Task: estimate the PBEsol+DMFT result for VTi2S3Se3 [P3m1].
Answer: calculated E$_{gap}$ 0.0 eV

Q: What does PBEsol give for kesterite-type Cu$_2$ZnSnS$_4$ (+1.2% (001) biaxial strain) (remark: doubtful: the gap is so narrow that the bands may be crossed or inverted)?
A: The calculated E$_{gap}$ is 0.0 eV.

Q: What does PBEsol give for C3 Mg2 [Pnnm] (ε$_{biax}$ = -3.6% in the (001) plane, all other strains zero)?
A: The lowest ω$_{opt}$(Γ) (< 0 if imaginary) is 85.11 cm-1, the one-third of the trace of the high-frequency dielectric tensor is 5.655 and the long-wavelength refractive index n$_∞$ averaged over polarisation directions is 2.378.

Task: estimate the MACE-MPA-0 (machine-learned potential) result for Sr2 Zn3 [Immm].
Answer: atomic volume 27 Å³ per atom

Q: What does HLE16 give for Ag1 As1 Cs1 K1 [Ama2]?
A: The average electron effective mass is 0.35 m₀.

Q: What does LDA give for Hg2SnSiP4 [I-4]?
A: The ΔE$_f$ is 0.0 eV per atom.

Task: estimate the r2SCAN result for Cl4 Cu2 Zn1 [P$\bar{4}$2m].
Answer: reciprocal of the direction-averaged inverse hole effective mass 2.044 m₀ and Γ-point frequency of the computational cell's topmost phonon branch 283.6 cm-1

Q: What does r2SCAN give for Hf1 Ir2 Sc2 [P$\bar{3}$m1] (remark: without LO-TO splitting)?
A: The top zone-centre optical mode is 260 cm-1.

Task: estimate the PBEsol result for ordered Si$_{0.5}$Ge$_{0.5}$ [P3m1] (+3% (0001) biaxial strain).
Answer: atomic volume 22 Å³ per atom

Q: What does LDA give for Ga1 Ti3 [Pmmn]?
A: The N(E) within ~0.2 eV of E$_F$ is 0.934 states/eV per atom.

Q: What does r2SCAN give for Cd1 O6 Ta2 [Imm2] (remark: doubtful)?
A: The average electron effective mass is 0.78 m₀.

Q: What does LDA give for SrCu3 [R-3m]?
A: The N(E) within ~0.2 eV of E$_F$ is 0.401 states/eV per atom and the avg. Fermi velocity v$_F$ is 6.408 10⁵ m/s.

Q: What does PBEsol give for In1 Sb1 Se3 [R3c] (remark: doubtful)?
A: The one-third of the trace of the high-frequency dielectric tensor is 17.04 and the long-wavelength refractive index n$_∞$ averaged over polarisation directions is 4.128.

Q: What does PBEsol give for Pt4Pd6LiNi [I4/mmm]?
A: The bulk modulus B is 205 GPa.

Q: What does optB88-vdW give for C1 Hf1 O1 Zr1 [P4/mmm] (remark: doubtful: it includes the strain energy of another functional's geometry)?
A: The ΔE$_f$ is -1.9 eV per atom.

Q: What does HSE06 give for Pb3PtS7Te [R3m]?
A: The average electron effective mass is 0.65 m₀.

Task: estimate the MACE-MPA-0 (machine-learned potential) result for BaSrAl4O8 [P-31m].
Answer: ΔE$_f$ -3.2 eV per atom

Q: What does PBEsol give for Rb2K2HgP2 [R-3m]?
A: The elastic stiffness constant C$_{13}$ is 9.17 GPa, the elastic stiffness constant C$_{33}$ is 41.05 GPa, the elastic stiffness constant C$_{44}$ is 5.12 GPa, the Poisson's ratio (Voigt–Reuss–Hill average) is 0.301, the v$_L$ (polycrystal) is 2.899 km/s and the transverse sound velocity v$_t$ of the polycrystalline aggregate is 1.547 km/s.

Q: What does PBEsol give for Ge1 Na2 S3 Se1 Zn1 [Cm]?
A: The average electron effective mass is 0.24 m₀.

Q: What does PBEsol give for corundum-type In$_2$S$_3$?
A: The lowest ω$_{opt}$(Γ) (< 0 if imaginary) is 62.05 cm-1, the average κ$_L$ at room temperature is 3.703 W/(m·K), the κ$_{ph}$(300 K) perpendicular to the c axis is 3.443 W/(m·K), the c-axis phonon thermal conductivity κ$_{ph}$ at room temperature is 4.224 W/(m·K) and the isotopically pure lattice thermal conductivity κ$_{pure}$ at room temperature, averaged over x, y and z is 3.708 W/(m·K).

Q: What does Stillinger-Weber (force field) give for ordered CdS$_{0.4}$Te$_{0.6}$ [I$\bar{4}$m2] (remark: without LO-TO splitting)?
A: The top zone-centre optical mode is 366 cm-1.

When La1 Pt5 (P6/mmm) is measured, the volume is 18.42 Å³/atom (diffraction).
Task: estimate the PET-OMat-S (machine-learned potential) result for La1 Pt5 [Cmmm].
Answer: atomic volume 19 Å³ per atom

Task: estimate the PET-OMat-S (machine-learned potential) result for ordered Hf$_{0.5}$Zr$_{2.5}$Rh$_2$Cu [I4mm] (+4.5% (110) biaxial strain) (remark: without LO-TO splitting).
Answer: top zone-centre optical mode 226 cm-1

Task: estimate the optB88-vdW result for ordered MoSe$_{1.25}$Te$_{0.75}$ [P3m1].
Answer: ΔE$_f$ -0.5 eV per atom